{"formula": "orthorhombic stannous telluride", "sg": "Pnma", "case": "selenium substituting for tellurium (Se_Te), 25% Se", "xc": "rVV10", "density of states within about 0.4 eV of the Fermi level [states/eV per atom]": 0.060}
{"formula": "orthorhombic Co2Ru4NbTa", "sg": "Pmm2", "case": "neutral vacancy on the ruthenium sublattice (V_Ru) (site 3 of 4), 32-atom cell, from the pure elements", "xc": "r²SCAN", "formation energy [eV]": 2.4}
{"formula": "cubic IrFeV6", "sg": "Pm-3", "xc": "PBEsol+DMFT", "largest lasting moment of a d shell in the paramagnet [μB]": 0.224, "largest instantaneous moment of a d shell [μB]": 1.862, "mass enhancement of the quasiparticles": 1.271}
{"formula": "rhombohedral NiCo3", "sg": "R-3m", "xc": "OFR2", "remark": "doubtful: it includes the strain energy of another functional's geometry", "formation energy [eV/atom]": 0.0}
{"formula": "hexagonal Cu3Co", "sg": "P-6m2", "case": "(11-20) slab, 3.7 Å film", "xc": "HSE06", "remark": "doubtful: it includes the strain energy of another functional's geometry", "surface energy [J/m2]": 1.5}
{"formula": "BeLa3LuS7", "sg": "P63", "xc": "PET-OMat-S+D3(BJ) (machine-learned potential)", "formation energy [eV/atom]": -2.1}
{"formula": "Mg3Y3RhPd2", "sg": "P31m", "case": "neutral Mg interstitial, 27-atom cell, from the pure elements", "xc": "MACE-MPA-0 (machine-learned potential)", "formation energy [eV]": 2.5}
{"formula": "tetragonal RuNiLaBaO6", "sg": "I-4", "case": "(100) slab, 11.1 Å film", "xc": "GGA-PBEsol", "remark": "doubtful: two programs disagree under PBEsol", "magnetic moment [μB/atom]": 0.4}
{"formula": "monoclinic RuSeTe", "sg": "P2_1/c", "case": "phosphorus substituting for tellurium (P_Te), 1 in 8", "xc": "r²SCAN", "substitution energy [eV]": 0.5}
{"formula": "Sr2AuAg3Al4", "sg": "P-4m2", "case": "neutral Sr interstitial, 30-atom cell", "xc": "r2SCAN+SOC", "density of states within about 0.4 eV of the Fermi level [states/eV per atom]": 0.405}
{"formula": "FeSi2", "sg": "P4/mmm", "case": "Mo substituting for Si, 1 in 16", "xc": "r²SCAN", "substitution energy [eV]": 1.8}
{"formula": "tetragonal GaHg2CuTe4", "sg": "I-4", "case": "magnesium substituting for copper (Mg_Cu), 1 in 5", "xc": "r²SCAN", "lattice constant a [Å]": 6.377, "lattice constant c [Å]": 12.51, "mean distance from the doped site to its 4 nearest neighbours [Å]": 2.785, "change in volume per atom [%]": 2.218}
{"formula": "monoclinic Ni5Pt4FeMn3", "sg": "Cm", "xc": "GGA-PBEsol", "remark": "not the ground state", "volume [Å³/atom]": 13}
{"formula": "rhombohedral Hf2C", "sg": "R-3m", "xc": "PET-OMAD-S (machine-learned potential)", "formation energy [eV/atom]": -0.7}
{"formula": "tetragonal MnV2Ti2", "sg": "I4/mmm", "case": "(110) slab, 4.3 Å film", "xc": "PBEsol+DMFT", "largest lasting moment of a d shell in the paramagnet [μB]": 2.244, "largest instantaneous moment of a d shell [μB]": 2.881}
{"formula": "LaPtGa2Al4", "sg": "P4/mmm", "xc": "GGA-PBEsol", "volume [Å³/atom]": 19}
{"formula": "gamma-In4Ag9", "case": "neutral silver antisite on the indium site (Ag_In) (9-fold site), 52-atom cell, Ag-rich", "xc": "r2SCAN+D4", "remark": "doubtful", "formation energy [eV]": -0.1}
{"formula": "tetragonal CuRu2O6", "sg": "P4_2/mnm", "case": "(100) slab, 4.5 Å film", "xc": "BEEF-vdW", "work function [eV]": 6.6}
{"formula": "scheelite-type barium tungsten oxide", "sg": "I4_1/a", "case": "gadolinium substituting for barium (Gd_Ba), 25% Gd", "xc": "GGA-PBEsol", "lattice constant a [Å]": 5.510, "lattice constant c [Å]": 12.08, "mean distance from the doped site to its 8 nearest neighbours [Å]": 2.485, "change in volume per atom [%]": -6.999}
{"formula": "monoclinic TaSi2C3", "sg": "Cm", "case": "neutral silicon self-interstitial (Si_i), 36-atom cell, from the pure elements", "xc": "HSE06", "remark": "doubtful: it includes the strain energy of another functional's geometry", "formation energy [eV]": 2.0}
{"formula": "monoclinic TeSe2", "sg": "C2", "case": "isolated sheet, 5 layers", "xc": "HISS", "electron affinity [eV]": 3.7}
{"formula": "rhombohedral Zn3MgS2Se2", "sg": "R3m", "case": "neutral vacancy on the sulfur sublattice (V_S) (next to 1 Mg and 3 Zn), 32-atom cell", "xc": "r²SCAN", "mean outward shift of the defect site's first shell of neighbours [Å]": -0.186, "largest shift of a host atom [Å]": 0.970}
{"formula": "tetragonal Ir3Fe", "sg": "P4/mmm", "case": "beryllium substituting for iron (Be_Fe), 1 in 8", "xc": "r²SCAN", "density of states within about 0.4 eV of the Fermi level [states/eV per atom]": 0.907, "spin polarisation near the Fermi level [%]": -0.29, "net spin moment of the cell [μB]": 3.811, "largest spin moment on one atom [μB]": 3.232}
{"formula": "trigonal SnPtLa", "sg": "P31m", "case": "antimony substituting for tin (Sb_Sn), 1 in 9", "xc": "r²SCAN", "density of states within about 0.4 eV of the Fermi level [states/eV per atom]": 0.423}
{"formula": "orthorhombic AlIn2Sb3", "sg": "Pmmn", "xc": "GGA-PBEsol", "volume [Å³/atom]": 26}
{"formula": "tetragonal PbHg2BeS4", "sg": "P-42m", "xc": "optB86b-vdW", "volume [Å³/atom]": 24}
{"formula": "Co3PdNi6", "sg": "P21/m", "case": "(010) surface, 5.2 Å film", "xc": "r²SCAN", "density of states within about 0.2 eV of the Fermi level [states/eV per atom]": 1.111, "spin polarisation near the Fermi level [%]": -65.65, "largest spin moment on one atom [μB]": 2.137}
{"formula": "NbVMoSi", "sg": "Ama2", "xc": "GGA-PBEsol", "formation energy [eV/atom]": -0.5}
{"formula": "Fe4MoTa", "case": "(10-10)-oriented film, about 8 Å thick, with Ru for the outermost Fe", "xc": "v2-sregTM", "magnetic moment [μB/atom]": 0.8}
{"formula": "rhombohedral Ga4Mn", "sg": "R-3m", "xc": "HSE06", "density of states within about 0.4 eV of the Fermi level [states/eV per atom]": 0.232, "largest spin moment on one atom [μB]": 2.976, "observed": "Ga4Mn (Im-3m): ordered moment = 0.8 μB (for Mn, at 1.5 K, by neutron powder diffraction, on a polycrystal)"}
{"formula": "tetragonal RhTa5", "sg": "P4/mmm", "case": "(110) slab, 4.6 Å film", "xc": "GGA-PBEsol", "surface energy [J/m2]": 2.7}
{"formula": "orthorhombic In3AgAu2YCa2", "sg": "Amm2", "case": "(010) slab, 6.8 Å film", "xc": "HSE06", "remark": "doubtful: it includes the strain energy of another functional's geometry", "surface energy [J/m2]": 0.9}